LAK gives CuS (Pmmn) an electronic density of states near the Fermi level (within about 0.2 eV) of 0.921 states/eV per atom and an average electron speed at the Fermi level of 3.422 10⁵ m/s. DD-RSH-CAM predicts that PtSSe (C2/m) (-1.2% biaxial strain in the (100) plane) has a calculated Eg^dir of 1.758 eV. hybrid DFT (HSE06) gives hexagonal Ga2S3 (P61) (+2% biaxial strain in the (0001) plane) a calculated bandgap of 2.91 eV. Experimentally, unstrained Ga2S3 (monoclinic, Cc) has a band gap of 3.05 eV (single crystal, 300 K, thermoreflectance). vdW-DF2 predicts that Mg2NiPd (Fm-3m) has a cell volume per atom of 16.1 A^3/atom.